Simulation summary

HfTe4 [P4/mcc, #124], (110)-oriented surface, film 9.2 angstroms in thickness | PET-OMat-S (machine-learned potential) | surface energy 0.10 J/m²
ScGeTe4 [Cmc2_1, #36], nanosheet, number of layers: 1 | DFT-LDA (remark: doubtful: it includes the strain energy of another functional's geometry) | formation energy -0.41 eV per atom
Ti2Mo3Si3 [Ibam, #72], (010)-oriented surface, film 9.7 angstroms in thickness | r²SCAN+D3(BJ) | work function 4.58 eV
La2Pt3Al4Sn [P-4m2], Ge substituting for Sn, 1 in 4 | r2SCAN meta-GGA | density of states within about 0.4 eV of the Fermi level 0.550 states/eV per atom
Sr3V2O8 [R-3m], Nb substituting for Sr (10-fold site), 1 in 6 | HSE06 hybrid DFT | theoretical widest gap near the Fermi level 2.217 eV | theoretical gap between filled and empty levels 1.277 eV | net spin moment of the cell 3 μB | largest spin moment on one atom 1.584 μB; vs expt.: undoped Sr3V2O8 (R-3m): band gap = 3.45 eV (powder, 295 K, UV-visible diffuse reflectance)
Cs2SnCl2At2 [I4/mmm, #139], (100)-oriented surface, film 8.3 angstroms in thickness | HSE06 hybrid DFT | theoretical smallest direct gap 2.484 eV
A15 Nb3Sn | BLYP | density of states within about 0.4 eV of the Fermi level 1.195 states/eV per atom
UBi2 [P4/nmm, #129], (100)-oriented surface, film 11.0 angstroms in thickness | PBEsol+SOC (remark: not the ground state) | density of states within about 0.2 eV of the Fermi level 2.085 states/eV per atom | largest spin moment on one atom 1.939 μB | largest orbital moment on one atom, in size 3.147 μB
HfIr2Zn [Fm-3m, #225], neutral Ir vacancy, 32 atoms/cell | r²SCAN+SOC | density of states within about 0.4 eV of the Fermi level 0.235 states/eV per atom
ordered NbTe1.5Se1.5 [Pm, #6] | HSE06+D3(BJ) | density of states within about 0.4 eV of the Fermi level 0.272 states/eV per atom
Co2Pt [I4/mmm, #139], (110)-oriented surface, film 5.6 angstroms in thickness | PBEsol+DMFT | largest lasting moment of a d shell in the paramagnet 1.395 μB | largest instantaneous moment of a d shell 1.830 μB | mass enhancement of the quasiparticles 3.292
Ag7Te3Se [Cm, #8] | HSE06 hybrid DFT | density of states within about 0.4 eV of the Fermi level 0.303 states/eV per atom
Sn6CuAg5 [R-3, #148] | r2SCAN meta-GGA (remark: doubtful: the cell and its end members may not have kept one structure) | energy of mixing from SnCu and SnAg in the P63/mmc structure 7.104 meV/atom
Sc2Pd3Au4 [C2/m, #12], (100)-oriented surface, film 8.6 angstroms in thickness | r2SCAN meta-GGA | mean distance to the nearest neighbour 2.754 Å | distance between the film's outermost nuclei 7.068 Å | shortest distance between two atoms 2.684 Å
RbMnCl3 [P4/mbm, #127] | WC (remark: not the ground state) | largest spin moment on one atom 4.357 μB; vs expt.: RbMnCl3 (phase not stated): ordered moment = 4.2 μB (for Mn, 4.2 K, from (102) magnetic line, neutron diffraction)
Ba3Si2As4 [C2/c, #15], (001)-oriented surface, film 12.9 angstroms in thickness | HSE06 hybrid DFT | theoretical band gap 1.39 eV
Ca2MnNi4As3 [P-4m2, #115], neutral Ni vacancy (site 2 of 3), 30-atom cell, μi = μi(pure element) | DFT (PBEsol) (remark: not the ground state) | formation energy 0.85 eV
Ta3Mo4 [R-3m, #166], (0001)-oriented surface, film 13.0 angstroms in thickness | r2SCAN meta-GGA | work function 3.91 eV
hexagonal close-packed Al, (10-11)-oriented surface, film 6.5 angstroms in thickness | HSEsol | theoretical band gap 0.00 eV; vs expt.: bulk Al (Fm-3m): band gap = 0 eV (a metal, no gap)
YScTa2Ir4Sb2P2 [Pm, #6] | PET-OMAD-S (machine-learned potential) | formation energy -0.69 eV per atom
AuInCr4S8 [F-43m, #216], neutral Cr vacancy, 28 atoms/cell | PBEsol+DMFT | largest lasting moment of a d shell in the paramagnet 3.114 μB | largest instantaneous moment of a d shell 3.328 μB
Pd6Al [R-3] | EAM (force field) | volume 15.0 Å³ per atom
In2Ga4As3Sb3 [P31m, #157], Si atom occupying an As lattice site, substitution level 1/9 | HSE06 hybrid DFT | theoretical widest gap near the Fermi level 0.369 eV | theoretical gap between filled and empty levels 0.000 eV
Mg3RhPd2Ga3 [P-62m], neutral Rh-on-Mg antisite, 27-atom cell | MS0 (remark: doubtful: the cells may differ in a second way, such as a distortion that only some of them made, so their differences needn't come from the stated change) | density of states within about 0.4 eV of the Fermi level 0.341 states/eV per atom